First-principles data

formula & symmetry & case & measured & method & remark & result \\
\hline
CuFeC2O6 & R-3 & - & - & PBE & - & volume 9.8 Å³/atom \\
SrHfC3N6 & R3 & - & - & PBEsol & without LO-TO splitting & top optical phonon 2090 cm-1 \\
GeSi3 & P-4m2 & - & - & PBEsol & - & elastic constant C33 145.9 GPa; elastic constant C44 71.58 GPa; Poisson's ratio (Hill average) 0.224; Vickers hardness (empirical estimate) 8.954 GPa; longitudinal speed of sound in a polycrystal 7.267 km/s; transverse speed of sound in a polycrystal 4.335 km/s \\
Rh & Fm-3m & - & volume = 13.75 Å³/atom (diffraction) & PBEsol & - & volume 13.6 Å³/atom \\
CaF2-type cobalt disilicide & - & -1% isotropic strain within the (001) plane & - & r²SCAN & - & density of states within about 0.2 eV of the Fermi level 0.318 states/eV per atom; mean Fermi velocity 7.967 10⁵ m/s \\
hexagonal cadmium(II) selenide & - & uniaxial strain ε = +3% along [11-20] & - & Stillinger-Weber (force field) & - & energy relative to the unstrained cell 6.053 meV/atom; uniaxial stress, positive in tension 2.317 GPa \\
SnSc2Se4 & - & 2D sheet & - & HSE06 & - & theoretical band gap 0.79 eV \\
GaAlO3 & R-3, No. 148 & uniaxial strain ε = -3% along [11-20] & - & MACE-MPA-0 (machine-learned potential) & - & energy relative to the unstrained cell 8.426 meV/atom; uniaxial stress, positive in tension -9.498 GPa \\
Pd3Pb2S2 & R-3m, No. 166 & uniaxial strain ε = -2% along [11-20] & - & PET-MAD-S 1.6 (machine-learned potential) & - & energy relative to the unstrained cell 1.435 meV/atom; uniaxial stress, positive in tension -1.030 GPa \\
Ti4CN3 & Pmmm, No. 47 & +1.5% isotropic strain within the (001) plane & - & MACE-MPA-0 (machine-learned potential) & - & volume 9.9 Å³/atom \\
chalcopyrite cadmium silicon diarsenide & I-42d, No. 122 & - & - & PBE & - & mean electron mass 0.04 m_e \\
Ag3Sb & Pmm2, No. 25 & +2% isotropic strain within the (100) plane & unstrained Ag3Sb (Pmm2): volume = 18.93 Å³/atom (diffraction) & PBE & - & volume 20.5 Å³/atom \\